compound; space group; case; theory; remark; result; experimental value
TaTiVC3; P3m1; neutral Ti vacancy defect, 24-atom cell, from the pure elements; LDA; doubtful: it includes the strain energy of another functional's geometry; formation energy 7.33 eV; -
ZnAu4Ge; Fddd; neutral Au on the Zn site, 36-atom cell, from the pure elements; PBEsol; -; formation energy 0.53 eV; -
Ni3Mn(100) surface; I4/mmm; 3.5 Å film; PET-OMat-S (machine-learned potential); -; surface energy 2.25 J/m2; -
AuV5; Cmmm; substitutional Ag impurity at the Au site, 1 in 4; PBEsol; -; density of states within about 0.4 eV of the Fermi level 1.025 states/eV per atom; -
TlFr4F5; I4; substitutional O impurity at the F site (5-fold site), 1 in 15; PBEsol; -; "net spin moment of the cell 1 μB; largest spin moment on one atom 0.411 μB"; -
Sr3Pd4Sb4; Pmmm; neutral Sr vacancy (12-fold site), 33-atom cell, from the pure elements; r2SCAN+SOC; doubtful: it includes the strain energy of another functional's geometry; formation energy 3.88 eV; -
Pt3W; P63/mmc; substitutional Ta impurity at the W site, 1 in 6; HSE06; doubtful: it includes the strain energy of another functional's geometry; substitution energy -2.47 eV; -
Zn8Ag3Sr3; C2/m; substitutional Ga impurity at the Zn site (5-fold site), 1 in 16; PBEsol; -; substitution energy -0.40 eV; -
Cu2Ti; Fd-3m; substitutional Ta impurity at the Ti site, 1 in 8; r2SCAN; -; "density of states within about 0.4 eV of the Fermi level 0.782 states/eV per atom; spin polarisation near the Fermi level 16.79 %; largest spin moment on one atom 1.425 μB"; -
Ga2Te5(101) surface; I4/m; 10.3 Å film; r2SCAN; -; computed band gap 1.15 eV; Ga2Te5 (I4/m): smallest direct gap 1.36 eV (film, optical absorption corrected for scattering)
ZrIn2Te3(010) surface; C2/m; 12.8 Å film; LDA; -; surface energy 0.67 J/m2; -
Zr4NiSn; P4/mcc; Pb substituting for Sn, 1 in 4; r2SCAN; -; "lattice constant a 6.693 Å; lattice constant c 5.626 Å; mean distance from the doped site to its 10 nearest neighbours 3.000 Å; change in volume per atom 0.616 %"; -